Task: estimate the DFT-PBEsol result for TiNi2Si2 (I4/mmm).
Answer: volume 13 Å³ per atom

Q: What does SOGGA give for orthorhombic Ba$_{6}$SnGeO$_{2}$ (#51) ((2,2) superlattice)?
A: The volume is 30 Å³ per atom.

Task: estimate the TM result for rhombohedral MnAsTe$_{2}$ (#166) ((1,1) superlattice).
Answer: volume 24 Å³ per atom

Q: What does hybrid DFT (HSE06) give for tetragonal Ba$_{2}$Sr$_{2}$SbBiO (#107) ((1,1) superlattice)?
A: The volume is 35 Å³ per atom.

Q: What does CHGNet 0.3.0 (machine-learned potential) give for hexagonal CuNi (#187) ((3,3) superlattice)?
A: The volume is 11 Å³ per atom.

Q: What does DFT (r2SCAN) give for orthorhombic ZrTiTa$_{2}$V$_{4}$Ge$_{4}$ (#25) ((2,2) superlattice)?
A: The volume is 16 Å³ per atom.

Q: What does PET-MAD-S 1.6 (machine-learned potential) give for trigonal AlAg (#164) ((2,2) superlattice)?
A: The volume is 17 Å³ per atom.
Experimentally, AlAg (R-3m) has a volume of 17.18 Å³/atom (diffraction).

Q: What does DFT-PBEsol give for tetragonal WSiO$_{4}$ (#109)?
A: The volume is 9 Å³ per atom.

Task: estimate the DFT (r2SCAN) result for rhombohedral K$_{2}$TaNbO$_{6}$ (#160) ((2,2) superlattice).
Answer: volume 13 Å³ per atom

Task: estimate the DFT-PBEsol result for CaSn2Se3 (P-3m1).
Answer: volume 26 Å³ per atom

Q: What does SCAN give for orthorhombic ZrSnO$_{4}$ (#65) ((1,1) superlattice)?
A: The volume is 12 Å³ per atom.

Task: estimate the DFT (LDA) result for orthorhombic Co$_{4}$Fe$_{2}$AlGa (#59) ((2,2) superlattice).
Answer: volume 11 Å³ per atom

Q: What does DFT (r2SCAN) give for rhombohedral Mg$_{4}$PdPtCu$_{6}$ (#166) ((2,2) superlattice)?
A: The volume is 15 Å³ per atom.

Task: estimate the HISS result for tetragonal MgCdY$_{6}$Al$_{4}$ (#123) ((2,2) superlattice).
Answer: volume 24 Å³ per atom

Q: What does DFT (r2SCAN) give for trigonal BaCaHg$_{2}$Ge$_{2}$ (#164) ((1,1) superlattice)?
A: The volume is 27 Å³ per atom.

Q: What does DFT-PBEsol give for orthorhombic LaCuAuGaGe (#44) ((1,1) superlattice)?
A: The volume is 19 Å³ per atom.